DFT results

TiW7 (space group P4/mmm) by r²SCAN+rVV10 => bulk modulus 297 GPa
YRhSb (space group F-43m, no. 216), non-spin-polarized by r²SCAN => density 7.52 g/cm³, cohesive energy 5.09 eV/atom, states at Fermi level 0.964 per eV per atom
Pt2Bi5 (space group C2/c, no. 15) by r²SCAN+rVV10 => bulk modulus 76 GPa
GdIrCu (space group Imma, no. 74) by r²SCAN => density 13.30 g/cm³, energy above competing phases -4 meV/atom, cohesive energy 5.57 eV/atom, states at Fermi level 0.47 per eV per atom
ordered Mg0.2Cd0.8Te (space group R3m, no. 160) by r²SCAN+rVV10 => bulk modulus 42 GPa
HfTa3N6 (space group P21/m, no. 11) by r²SCAN => density 12.30 g/cm³, energy above competing phases 41 meV/atom, cohesive energy 7.26 eV/atom, states at Fermi level 0.21 per eV per atom
Li3BiSiO5 (space group Pna21, no. 33) by r²SCAN => bulk modulus 61 GPa
ordered In0.5Ga0.5O (space group R-3m, no. 166), point defect F_i by r²SCAN (remark: with one O atom pushed out of its site, may include the filling of a band, with the framework broken) => binding energy of one added F atom 2.15 eV
B2 GdCd, (110)-oriented surface by RPBE => adsorption energy of H by RPBE -0.57 eV, adsorption energy of OH by RPBE -1.94 eV, adsorption energy of H less that of OH by RPBE 1.37 eV
Cd2Sn2Sb3As (space group C2, no. 5), point defect Ge_i by the study of a defect (r²SCAN+rVV10, against HSE06's band edges) => defect's formation energy in mid-gap, under the growth that favours it 1.62 eV, interstitial's formation energy in mid-gap, from its element 1.62 eV
wurtzite-stannite Cu2CdGeS4 (space group Pmn21, no. 31) by r²SCANh => volume 19.8 Å³/atom; vs expt.: volume = 19.85 Å³/atom (diffraction)
Cr3AlC2 (space group P63/mmc, no. 194), (10-10)-oriented surface by r²SCAN => adsorption energy of whole H2O in r2SCAN -0.65 eV